TaMn2Ga [P4/mmm] | r2SCAN (remark: doubtful: the run may have ended in a false, metastable or unconverged electronic or spin state) | V/N 13.9 Å^3/atom
orthorhombic Cs₄Au₂PSb [Amm2] | PBEsol | V/N 37.1 Å^3/atom
monoclinic tantala (Ta₂O₅) [C2/m], pressurized to 12 GPa | PBEsol | V/N 12.8 Å^3/atom [experimental value: Ta2O5 (Pmmm) at ambient pressure: volume = 12.73 Å³/atom (diffraction)]
tetragonal Mn-Fe-Zn compound Mn₂Fe₅Zn [I4/mmm] | PBEsol (remark: doubtful) | V/N 10.8 Å^3/atom